Simulation summary

At the r2SCAN+rVV10 level, 6R-TaS2 (remark: has imaginary modes; without LO-TO splitting) shows a highest-frequency Γ mode without LO–TO splitting of 395 1/cm. Experimentally, TaS2 (2H, P63/mmc) has a highest zone-centre phonon of 400 cm⁻¹ (Raman spectroscopy).
At the r2SCAN meta-GGA level, Al2CrS4 (P-1, triclinic) (remark: without LO-TO splitting) shows a highest-frequency Γ mode without LO–TO splitting of 422 1/cm.
At the r2SCAN meta-GGA level, V3Al (Pm-3n) (remark: without LO-TO splitting) shows a highest-frequency Γ mode without LO–TO splitting of 355 1/cm.
At the r2SCAN meta-GGA level, Sc4As3Te (Cmmm, orthorhombic) (remark: without LO-TO splitting) shows a highest-frequency Γ mode without LO–TO splitting of 280 1/cm.
At the r2SCAN+U level, Ni2FeGeO6 (P1, triclinic) (remark: without LO-TO splitting) shows a highest-frequency Γ mode without LO–TO splitting of 707 1/cm.
According to r2SCAN+rVV10, diaboleite (Pb2Cu(OH)4Cl2) (remark: without LO-TO splitting) has a highest-frequency Γ mode without LO–TO splitting of 3626 1/cm. As measured, it has a highest zone-centre phonon of 3525 cm⁻¹ (Raman microprobe at 633 nm).
According to r2SCAN meta-GGA, Bi2O2(SO3) (P1, triclinic) (remark: without LO-TO splitting) has a highest-frequency Γ mode without LO–TO splitting of 1013 1/cm.
According to r2SCAN+rVV10, Tl4PbTe3 (I4/mcm) (remark: has imaginary modes; without LO-TO splitting) has a highest-frequency Γ mode without LO–TO splitting of 102 1/cm.
According to r2SCAN meta-GGA, 2H β-CuSCN (remark: without LO-TO splitting) has a highest-frequency Γ mode without LO–TO splitting of 2205 1/cm. When CuSCN (3-layer polytype, R3m) is measured, the highest zone-centre phonon is 2173 cm⁻¹ (powder, Raman).
According to r2SCAN meta-GGA, LaAgTa2O7 (I-4m2, tetragonal) (remark: without LO-TO splitting) has a highest-frequency Γ mode without LO–TO splitting of 906 1/cm.
At the r2SCAN+U level, CrZrF6 (I4/mmm, tetragonal) (remark: has imaginary modes; without LO-TO splitting) shows a highest-frequency Γ mode without LO–TO splitting of 646 1/cm.
According to r2SCAN+U, NiAu2GaO6 (C2/c) (remark: without LO-TO splitting) has a highest-frequency Γ mode without LO–TO splitting of 741 1/cm.